First-principles data

r2SCAN meta-GGA predicts that CaNiLiGa (R3m) (on the lattice of SrNiLiGa) (remark: doubtful) has a Fermi velocity averaged over the Fermi surface of 4.423 10⁵ m/s.
HSE06 hybrid DFT gives Ba2CaLaSb2 (P-4m2) a lowest ω_opt(Γ) (< 0 if imaginary) of -97.96 cm^-1.
r²SCAN+rVV10 predicts that Al2B (P-3m1, trigonal) has an average volume per atom of 14.0 Å³ per atom.
HSE06 hybrid DFT gives PbAlMn (I4mm, tetragonal) (remark: doubtful: it relaxed to a cell whose proportions differ from the given one's by over 8%; without LO-TO splitting) a highest Γ-point phonon frequency of 204 cm^-1.
GGA-PBEsol gives zinc-blende GaN (F-43m) (remark: without LO-TO splitting) a highest Γ-point phonon frequency of 536 cm^-1. As measured, GaN (F-43m) has a highest zone-centre phonon of 552 cm⁻¹.
LDA (VWN) gives TiNi5P (P4/mmm) a theoretical band gap Eg of 0.00 eV.
HSE06 hybrid DFT predicts that BiCu2LiS4 (I-42m, tetragonal) has a second-order elastic constant C44 of 30.17 GPa, a max. Γ phonon freq. (computed cell) of 379.1 cm^-1, an enthalpy of mixing ΔH_mix from the I-42m end members Cu3BiS4 and Li3BiS4 of -0.583 meV per atom, a Poisson's ratio νH in the Hill approximation of 0.313, a polycrystalline longitudinal elastic wave velocity vl of 4.137 km/s and an isotropic aggregate VS of 2.159 km/s.
r²SCAN+D4 predicts that ThCaIBr5 (P1, triclinic) has an enthalpy of mixing ΔH_mix from the C2/m end members CaThI6 and CaThBr6 of 1.075 meV per atom.
PET-OMat-S (machine-learned potential) predicts that ZnSiN2 (I-42d, tetragonal) (biaxial ε∥ = -2%, (110) plane) has a strain energy Es of 10.90 meV per atom and an average in-plane normal stress (+ tensile, − compressive) of -8.444 GPa.
SevenNet-0 (machine-learned potential) gives NiMnLuGe2 (I-4m2, tetragonal) an average volume per atom of 16.1 Å³ per atom.
PET-OMat-S (machine-learned potential) predicts that InAlGa4Ni6 (I4/mmm, tetragonal) has a bulk modulus B of 144 GPa.
r2SCAN meta-GGA gives WNb3 (Fm-3m, cubic) a lattice parameter a of 6.523 Å, a calculated density of 11.07 g/cm³ and an avg. NN distance rNN of 2.824 Å.
SOGGA gives ordered Sr0.5Ca0.5BiF5 (C2, monoclinic) an electron band mass of 1.41 m_0.
GFN1-xTB (tight binding) predicts that MnP-type NiSi (Pnma, orthorhombic) (biaxial ε∥ = +2%, (100) plane) (remark: doubtful: it relaxed to a cell whose proportions differ from the given one's by over 8%) has a lowest ω_opt(Γ) (< 0 if imaginary) of 63.21 cm^-1.
r2SCAN meta-GGA predicts that MgSr5O6 (C2/m, monoclinic) (+3% biaxial (100) strain at constant perpendicular cell length) has a lowest ω_opt(Γ) (< 0 if imaginary) of -144.2 cm^-1, a mean high-frequency relative permittivity of 3.527 and a polarization-averaged long-wavelength refractive index of 1.878.
HSE06 hybrid DFT predicts that AlZnNi (Pmmm, orthorhombic) (remark: without LO-TO splitting) has a highest Γ-point phonon frequency of 372 cm^-1.